ordered Mg0.5Zn0.5Se0.5Te0.5 (Cc, monoclinic) / PBEsol+D3(BJ) (remark: doubtful: it includes the strain energy of another functional's geometry) / energy of mixing from Zn2SeTe and Mg2SeTe in the I-42d structure 9.804 meV/atom
ScAgCuMg (F-43m, cubic) / r2SCAN+rVV10 / volume 17.3 Å³/atom
LaZn2Al2 (I4/mmm) / r2SCAN / volume 19.8 Å³/atom; vs expt.: volume 20.29 Å³/atom (diffraction)
SrSnS2 (R-3m, rhombohedral) / r2SCAN / energy of formation -1.39 eV/atom
Ti2AlAg (P4/mmm, tetragonal) / r2SCAN+D3(BJ)-ATM / density of states within about 0.4 eV of the Fermi level 1.071 states/eV per atom / energy of mixing from TiAl and TiAg in the P4/mmm structure 7.771 meV/atom
LiCo2Si (Fm-3m), on the lattice of LiRh2Si / PBEsol / lowest optical phonon at the zone centre (negative if imaginary) 177.4 cm⁻¹
Ca2Fe3CoSi4 (C222) / r2SCAN (remark: doubtful) / mean distance from Co to its 4 nearest neighbours 2.296 Å
LaCoSi (I41md, tetragonal) / HSE06 / lowest optical phonon at the zone centre (negative if imaginary) 13.54 cm⁻¹